intermetallic Ni₄Zn₅ (I4/mmm, no. 139) by PBEsol -> density of states within about 0.2 eV of the Fermi energy 0.478 states/eV per atom
intermetallic PdSn₄ (Ccce, no. 68), +1% [100] uniaxial strain by PBEsol -> mean atomic volume 23.7 A^3/atom [experiment: unstrained PdSn4 (Ccce): volume 23.55 Å³/atom (diffraction)]